WTe<sub>2</sub> [R3m] / PBE0@PBE / theoretical VBM–CBM gap 1.89 eV [observed: WTe2 (1T'): band gap = 0.06 eV (monolayer, film, epitaxial, approximate, spin-orbit gap, STS and ARPES)]
Ta<sub>4</sub>Nb<sub>2</sub>C<sub>3</sub> [Cm] / MACE-MPA-0 (machine-learned potential) / θ<sub>D</sub> from elastic constants 405.5 K
AgCu [P4/nmm] / EAM (force field) / atomic volume 14.4 A^3/atom
InAl<sub>2</sub>P<sub>2</sub>As (11-20) [P3m1], 4.0 Å film / DFT-PBEsol / γ<sub>surf</sub> 0.66 J m-2
In2AlPAs2 [Imm2] / MACE-MPA-0 (machine-learned potential) / K<sub>0</sub> 67 GPa
Al<sub>2</sub>BN<sub>3</sub> [Amm2] / r2SCAN+rVV10 (remark: doubtful: it includes the strain energy of another functional's geometry) / energy of mixing ΔE<sub>mix</sub> (reference states: BN and AlN, both in space group P-6m2) 120.2 meV per atom
MgBe<sub>3</sub>O<sub>4</sub> [Cm] / DFT-PBE / polycrystalline transverse sound velocity 5.374 km/s / θ<sub>D</sub> from elastic constants 882.3 K
r-BN [R3m], sheet, 4 layers / HSE06@PBE / theoretical direct band gap 5.650 eV [observed: BN (hexagonal layered, P63/mmc): smallest direct gap = 6.36 eV (film, 300 K, photocurrent excitation spectroscopy)]
BiSb<sub>3</sub>Se<sub>2</sub>Te<sub>4</sub>, sheet / DFT (LDA) / ionization potential (IP) 5.38 eV
alpha-CdSO4 [Pmn2_1] / DFT (LDA) / atomic volume 11.8 A^3/atom [observed: volume = 12.12 Å³/atom (diffraction)]
Ga<sub>4</sub>SbAs<sub>3</sub> [P-43m] / PET-OMat-S (machine-learned potential) / polycrystalline transverse sound velocity 2.624 km/s / θ<sub>D</sub> from elastic constants 294.6 K
Ga2Al2P3As [Cm] / DFT-PBE / ΔE<sub>f</sub> -0.50 eV/atom
BiSbSeTe<sub>2</sub> [P2/m] / rev-vdW-DF2 / lowest optical phonon frequency at Γ (imaginary shown as negative) 41.67 cm⁻¹
Sn<sub>3</sub>Ge<sub>3</sub>N<sub>8</sub> [P-6] / DFT-r2SCAN / ΔE<sub>f</sub> 0.07 eV/atom
HgS [P3<sub>2</sub>21], Bi<sub>S</sub> defect, 1 in 12 / DFT-r2SCAN / total spin magnetic moment of the cell 1 μ_B / largest on-site spin moment 0.258 μ_B
CuC<sub>2</sub>N<sub>2</sub>S<sub>2</sub>, sheet / RPBE / DOS near E<sub>F</sub> (about ±0.4 eV) 0.252 states/eV per atom